{"compound": "orthorhombic Ti4MgCaO10", "space_group": "Amm2", "system": "-1% uniaxial deformation along [001]", "method": "PET-OMat-S+D3(BJ) (machine-learned potential)", "atomic volume [Å³ per atom]": 13.9}
{"compound": "orthorhombic ordered CdS0.25Se0.5Te0.25", "space_group": "Amm2", "system": "under 2 GPa", "method": "Stillinger-Weber (force field)", "atomic volume [Å³ per atom]": 27.4}
{"compound": "FeAlSi2", "space_group": "Cmcm", "system": "+1.5% uniaxial strain along [001]", "method": "PET-OMat-S (machine-learned potential)", "atomic volume [Å³ per atom]": 13.2}
{"compound": "trigonal ZnS", "space_group": "P3m1", "system": "under 4 GPa", "method": "DFT (PBEsol)", "atomic volume [Å³ per atom]": 18.4, "expt.": "ZnS (P63mc) at ambient pressure: volume 19.81 Å³/atom (diffraction)"}
{"compound": "trigonal ordered SnW0.5Mo0.5Se4", "space_group": "P3m1", "method": "rev-vdW-DF2", "atomic volume [Å³ per atom]": 22.8}
{"compound": "tetragonal Sn4MgS5", "space_group": "I4/m", "method": "r2SCAN meta-GGA", "atomic volume [Å³ per atom]": 24.0}
{"compound": "Ti3MoC4", "space_group": "R-3m", "method": "r2SCAN meta-GGA", "atomic volume [Å³ per atom]": 10.2}
{"compound": "orthorhombic In3PAs2", "space_group": "Imm2", "system": "ε_biax = +0.8% in the (001) plane", "method": "r2SCAN meta-GGA", "atomic volume [Å³ per atom]": 27.7}
{"compound": "tetragonal Ni2HfSi2", "space_group": "I4/mmm", "method": "r2SCAN meta-GGA", "atomic volume [Å³ per atom]": 13.3}
{"compound": "rhombohedral SnSb2Te4", "space_group": "R-3m", "method": "r²SCAN+rVV10", "atomic volume [Å³ per atom]": 32.7, "expt.": "volume 31.94 Å³/atom (diffraction)"}
{"compound": "AlCu5", "space_group": "P2/m", "method": "vdW-DF2", "atomic volume [Å³ per atom]": 13.5}
{"compound": "C22H12S4", "space_group": "P-1", "method": "r²SCAN+D3(BJ)", "remark": "doubtful: the cell isn't fully relaxed", "atomic volume [Å³ per atom]": 10.8, "expt.": "volume 10.92 Å³/atom (93 K, diffraction)"}
{"compound": "monoclinic Pt8CoFe2", "space_group": "C2/m", "method": "DFT (PBEsol)", "atomic volume [Å³ per atom]": 14.1}
{"compound": "monoclinic Sn4Cu2La3", "space_group": "C2/m", "system": "ε_biax = -2% in the (100) plane", "method": "HSE06 hybrid DFT", "atomic volume [Å³ per atom]": 25.9}
{"compound": "CsNiO2", "space_group": "Cmcm", "system": "spins alternating (001) planes", "method": "r2SCAN meta-GGA", "atomic volume [Å³ per atom]": 21.7}
{"compound": "hexagonal ZrMgTe2", "space_group": "P63/mmc", "system": "under 0.5 GPa", "method": "TM", "atomic volume [Å³ per atom]": 24.4}